Calculated properties

Crystal, Symmetry, Case, Functional, Remark, Calculated bandgap [eV], experiment
tetragonal lanthanum oxyselenide (La2O2Se), I4/mmm, -, DD-RSH-CAM, -, 3.9, -
orthorhombic Ir2SrBaGe6, Amm2, -, DFT-HSE06, -, 0.0, -
trigonal Al3InN3As, P3m1, -, WC, -, 0.0, -
tetragonal SnZnCa, P4/nmm, -, DFT-HSE06, -, 0.0, -
MoRuNi2, I4/mmm, -, HISS, -, 0.0, -
orthorhombic Al4P3Sb, Amm2, "+2% [100] uniaxial strain, lateral dimensions fixed", B1WC, -, 1.3, -
monoclinic ZrAl2ZnN4, Pm, -, QSGW, -, 4.4, -
trigonal carborundum (SiC), P3m1, -, QSGW, -, 3.0, "SiC (4H, P63mc): band gap 3.2 eV (298 K)"
h-boron nitride, P63/mmc, +4.5% shear deformation between [1-100] and [0001], DFT-HSE06, -, 5.5, "unstrained BN (hexagonal, P63/mmc): band gap 6.4 eV (approximate)"
RbNa2AgO2, Pnnm, -, r2SCAN+D3(BJ), -, 2.2, -
defect chalcopyrite manganese selenogallate, -, "-3.6% equibiaxial strain in (001), other strain components zero", PBEsol+DMFT, -, 2.0, "unstrained MnGa2Se4 (defective chalcopyrite, I-4): band gap 2.67 eV (single crystal, 0 K, temperature-dependent optical absorption)"
CdHfO3, R-3, -, PBE0, -, 5.3, -
monoclinic Ra4SO3, C2/m, -, HISS, -, 2.7, -
monoclinic BiAlGaSb, Cc, +4.5% shear deformation between [001] and [010], HISS, -, 0.7, -
D022 VAl3, I4/mmm, +2.25% shear strain between [100] and [001], DFT-r2SCAN, -, 0.0, -
monoclinic ditantalum pentoxide (Ta2O5), C2/m, +2% isotropic strain within the (100) plane, rVV10, -, 3.2, unstrained Ta2O5 (phase not stated): band gap 4.0 eV (approximate)
hexagonal TaScB4, P6/mmm, -, DFT-HSE06, -, 0.0, -
orthorhombic Na2BrCl, Cmmm, -, DFT-HSE06, -, 5.6, -
tetragonal ZrCs2Br5I, I4mm, -, evGW@r2SCAN, -, 5.6, -
rhombohedral Ba2GeI6, R-3m, -, r2SCAN+D3(BJ), -, 1.7, -
HfThF8, I-4m2, -, DFT-HSE06, -, 9.2, -
monoclinic Zn4Se3Te, Cm, -, evGW0@r2SCAN, -, 2.3, -
rhombohedral InCsO2, R-3m, -, M06-HF, -, 10.7, -
Cu3In2GaO6, C2/m, -, DFT-HSE06, -, 1.8, -
trigonal BiCd4, P-3m1, -, optB86b-vdW, -, 0.0, -
tetragonal Al5NbTaTi, P4/mmm, -, PBEsol+DMFT, -, 0.0, -
cubic BiNaK2, F-43m, lattice parameters set to K2NaSb values, MS2, -, 0.5, -
tetragonal lithium gallium disulfide (LiGaS2), I-42d, -, evGW@r2SCAN, -, 5.4, "LiGaS2 (orthorhombic Pna21): band gap 4.15 eV (single crystal, optical absorption)"
rhombohedral NiAuTe2, R-3m, lattice parameters set to AgNiTe2 values, AM05, -, 0.0, -
LiF, Fm-3m, -, DFT-PBEsol, -, 9.1, "band gap 13.6 eV (direct, at zone centre)"
orthorhombic AlGa2InP3N, Pmm2, -, DFT-HSE06, -, 0.0, -
monoclinic FeC2N2Se2, C2/m, -, r2SCAN+rVV10, not the ground state, 0.5, -